Computed values

optB88-vdW predicts that face-centered cubic Rh has a bulk modulus B$_{0}$ of 260 GPa. In the lab, it shows a bulk modulus of 282 GPa (298 K).
PBE0 gives Cu2GaInSe4 (space group I-4) a computed energy band gap of 1.7 eV.
MACE-MPA-0 (machine-learned potential) gives FeB-type TiSi (space group Pnma) (-1% uniaxial strain along [100]) a cell volume per atom of 15 Å³/atom.
PW91 predicts that rhombohedral Pt$_{4}$Bi$_{7}$Sb (space group #146) has a DOS within ~0.4 eV of E$_{F}$ of 0.390 states/eV per atom.
LDA gives AgGaOTe (space group R3m) (at 4 GPa) a DOS within ~0.2 eV of E$_{F}$ of 0.330 states/eV per atom.
optB88-vdW gives YSc4N5 (space group C2/m) (remark: doubtful: the gap is so narrow that the bands may be crossed or inverted) a computed energy band gap of 0.1 eV.
LDA predicts that orthorhombic Sc$_{2}$YAlN$_{4}$ (space group #47) (pressure: 5 GPa) (remark: doubtful: the gap is so narrow that the bands may be crossed or inverted) has a computed lowest direct bandgap of 0.151 eV.
GGA-PBE gives tetragonal Ba$_{2}$ZrTiO$_{6}$ (space group #123) (-1% strain applied along the [001] axis) an energy relative to the unstrained structure of 1.129 meV per atom and a uniaxial stress σ (positive in tension) of -2.505 GPa.
GGA-PBEsol gives bcc Pt a mean Fermi velocity ⟨v$_{F}$⟩ of 6.756 10⁵ m/s.
GGA-PBE predicts that monoclinic MgV$_{2}$O$_{6}$ (space group #12) (pressure: 2.5 GPa) (remark: without LO-TO splitting) has a highest Γ-point phonon frequency of 995 1/cm. In the lab, MgV2O6 (monoclinic brannerite-type, C2/m) at ambient pressure shows a highest zone-centre phonon of 922 cm⁻¹ (powder, 300 K, Raman).
B3LYP gives wurtzite BN (pressure: 2 GPa) a computed energy band gap of 7.3 eV. In the lab, BN (hexagonal, P63/mmc) at ambient pressure shows a band gap of 5.8 eV (298 K).
GGA-PBEsol predicts that orthorhombic Li$_{8}$SiGeO$_{8}$ (space group #38) (+1.6% strain applied along the [010] axis) has a maximum distance from Si to its first-shell neighbors of 1.664 Å and a mean transverse strain ε$_{trans}$ of -0.370 %.
GGA-PBEsol gives hexagonal Pt$_{3}$In$_{2}$ (space group #194) (-1.5% strain applied along the [0001] axis) an energy relative to the unstrained structure of 2.741 meV per atom and a uniaxial stress σ (positive in tension) of -3.189 GPa.
GGA-PBE gives orthorhombic MnCoB$_{2}$ (space group #31) a density of 6.994 g/cc, a mean NN distance of 1.968 Å, a lattice parameter along the a axis of 3.022 Å, a b-axis length of 5.307 Å, a lattice parameter c of 4.012 Å and a Mn-site bond length averaged over the 7 nearest neighbours of 2.172 Å.
GGA-PBE predicts that orthorhombic MnCoPd$_{2}$ (space group #47) has a net magnetization of 0.0 Bohr magnetons per atom.
GGA-PBEsol gives monoclinic Ga$_{3}$AlAs$_{2}$Bi$_{2}$ (space group #8) a modulus of rigidity (Hill average) of 28.86 GPa, an E$_{Hill}$ of 73.24 GPa, a Poisson's ratio (Voigt–Reuss–Hill average) of 0.269, a polycrystalline longitudinal sound velocity of 3.837 km/s, a transverse elastic wave velocity in the polycrystal of 2.158 km/s and a θ$_{D}$ from the mean sound velocity of 238.5 K.
GGA-PBEsol gives trigonal GeSi$_{3}$O$_{8}$ (space group #143) (-0.5% equibiaxial strain in (0001)) a directional harmonic mean hole mass ⟨1/m$_{h}$*⟩⁻¹ of 1.780 m_0.
HSE06 predicts that hexagonal CsCuCl$_{3}$ (space group #194) has a computed energy band gap of 0.0 eV. In the lab, CsCuCl3 (perovskite) shows an optical gap of 2.2 eV (film, direct, UV-Vis Tauc plot).
HSE06 predicts that tetragonal In$_{5}$P$_{3}$Sb$_{2}$ (space group #119) has a computed energy band gap of 0.5 eV.
GGA-PBEsol predicts that monoclinic Hf$_{2}$Ti$_{2}$CN$_{3}$ (space group #8) (+1.6% equibiaxial strain in (001)) has a DOS within ~0.2 eV of E$_{F}$ of 0.361 states/eV per atom.
GGA-PBEsol gives rhombohedral NaInO$_{2}$ (space group #166) (+1% strain applied along the [11$\bar{2}$0] axis) a computed energy band gap of 2.0 eV. Experimentally, unstrained NaInO2 (R-3m) has a band gap of 3.85 eV (powder, diffuse reflectance).
GGA-PBE gives a 2D form of Bi$_{2}$SbAsSe$_{3}$Te$_{3}$ (biaxial in-plane strain ε = +2%) (remark: doubtful) an EA of 5.0 eV.
revPBE predicts that body-centered cubic Ta has an elastic modulus C$_{44}$ of 80.74 GPa. When Ta (Im-3m) is measured, the C44 is 82.6 GPa (cubic, single crystal, 298 K).
r²SCAN gives cubic LaAlO$_{3}$ (under biaxial strain of +2% in the (111) plane, other dimensions fixed) (remark: without LO-TO splitting) a highest Γ-point phonon frequency of 620 1/cm.